r2SCAN+D3(BJ)-ATM+SOC gives Ag₂Se₃ (R3̄m, no. 166) a mean atomic volume of 20 A^3/atom.
PET-OMat-S (machine-learned potential) predicts that HgMgSeTe (Pmn2₁, no. 31) has a mean atomic volume of 32 A^3/atom.
rVV10 predicts that Mo2Re2S3Te5 (P3m1) has a mean atomic volume of 23 A^3/atom.
DFT-LDA predicts that D022 NbAl₃ (I4/mmm, no. 139) has a mean atomic volume of 15 A^3/atom.
r2SCAN meta-GGA predicts that TaHf₅O₁₂ (C2/m, no. 12) has a mean atomic volume of 12 A^3/atom.
DFT (PBEsol) predicts that CoNi5Cu4 (P4/mmm) (-1.6% uniaxial strain along [100]) has a mean atomic volume of 11 A^3/atom.
PET-MAD-S 1.6 (machine-learned potential) predicts that In₂Al₅As₆Sb (R3m, no. 160) has a mean atomic volume of 25 A^3/atom.
r2SCAN+rVV10 predicts that C₂H₆Zn (P2₁/c, no. 14) (P = 1 GPa) has a mean atomic volume of 8 A^3/atom. Experimentally, C2H6Zn (P21/c) at ambient pressure has a volume of 10.61 Å³/atom (150 K, diffraction).
PET-MAD-S 1.6 (machine-learned potential) predicts that PbHgZnTe3 (I4mm) (at 2 GPa) has a mean atomic volume of 28 A^3/atom.
MACE-MPA-0 (machine-learned potential) gives Au₂CdGeS₃Te (Cm, no. 8) a mean atomic volume of 27 A^3/atom.
r2SCAN meta-GGA predicts that HgZn₄S₂Te₃ (Cm, no. 8) ((001) in-plane biaxial strain of -1.5%) has a mean atomic volume of 25 A^3/atom.
PBEsol+D3(BJ) gives CdHgSSe (P3m1, no. 156) ((0001) in-plane biaxial strain of -0.8%) a mean atomic volume of 26 A^3/atom.
MACE-MPA-0 (machine-learned potential) gives ZrNi₆Ge₆ (P6/mmm, no. 191) a mean atomic volume of 14 A^3/atom.
DFT (PBEsol) predicts that Rb₂MgZnF₆ (Fm3̄m, no. 225) has a mean atomic volume of 14 A^3/atom.
SevenNet-0 (machine-learned potential) gives ZnGeF₆ (P3̄1c, no. 163) a mean atomic volume of 12 A^3/atom.
GAM gives NbV₄Co (F4̄3m, no. 216) (remark: doubtful) a mean atomic volume of 14 A^3/atom.